Computed values

NaAuC2N2 in R-3, No. 148
functional: PBE
volume per atom: 18 A^3/atom

ScInN2 in C2/m, No. 12, +0.8% uniaxial deformation along [001]
functional: SevenNet-l3i5+D3(BJ) (machine-learned potential)
strain energy E_s: 0.545 meV atom⁻¹
uniaxial stress (+ tensile, − compressive): 1.826 GPa

3C-carborundum in F-43m, No. 216
functional: PET-OMat-S (machine-learned potential)
bulk elastic modulus: 211 GPa
expt.: bulk modulus = 237 GPa (3C zinc blende, powder XRD in diamond anvil cell)

AgNi3Al4 in P4/mmm, No. 123
functional: PET-OMat-S (machine-learned potential)
minimum optical phonon frequency ω_min at the Γ point (imaginary modes negative): 68.16 cm-1

Li3YV4O12 in P1, No. 1
functional: PBE+U
maximum spin magnetic moment on a single atom: 0.990 μ_B

Sn3ZnO4, sheet
functional: HSE06@PBE
calculated electronic band gap: 3.5 eV

YAl2 in Fd-3m
functional: r²SCAN
volume per atom: 20 A^3/atom

LiAg3I4 in C2/m
functional: PBE
electron effective mass: 0.34 m_e

ZrGeSi2O8 in C2, No. 5, -4.5% biaxial strain parallel to (100)
functional: PW91
remark: doubtful
hole conductivity effective mass (directional harmonic mean): 3.024 m_e

TiS in R-3m
functional: PBE
volume per atom: 15 A^3/atom
expt.: volume = 14.86 Å³/atom (diffraction)

AlMoN2 in P-3m1, No. 164
functional: revPBE
elastic tensor component C13: 122.4 GPa
elastic tensor component C33: 693.9 GPa
elastic tensor component C44: 177.5 GPa
Poisson's ratio (Voigt–Reuss–Hill average): 0.213
polycrystalline P-wave velocity: 9.024 km/s
transverse sound velocity v_t of the polycrystalline aggregate: 5.451 km/s

Ga4N2PAs in Pm, No. 6, +1.6% biaxial strain parallel to (010)
functional: PBEsol
unit-cell edge length a: 6.024 Å
length of lattice vector b: 3.483 Å
unit-cell parameter c: 6.244 Å
volumetric mass density: 5.232 g/cc
average nearest-neighbor distance ⟨d_NN⟩: 2.083 Å
distance from phosphorus to the closest atom in its first coordination shell: 2.261 Å

IrAg3N in Pm-3m
functional: PBEsol
volumetric mass density: 12.19 g/cc
average nearest-neighbor distance ⟨d_NN⟩: 2.254 Å
unit-cell edge length a: 4.164 Å
mean distance between the silver site and the 2 closest atoms: 2.082 Å

OsNBr in P-6m2
functional: PBEsol
calculated electronic band gap: 0.0 eV

NaCl-type magnesium selenide
functional: r²SCAN
calculated electronic band gap: 2.4 eV
expt.: MgSe (zinc blende, F-43m): band gap = 4.05 eV (300 K)

rutile CrO2 in P42/mnm, -0.8% biaxial strain in the (110) plane
functional: PBEsol
net magnetic moment μ: 0.7 μB per atom
expt.: unstrained CrO2 (P42/mnm): saturation moment per atom = 0.667 μB (0 K)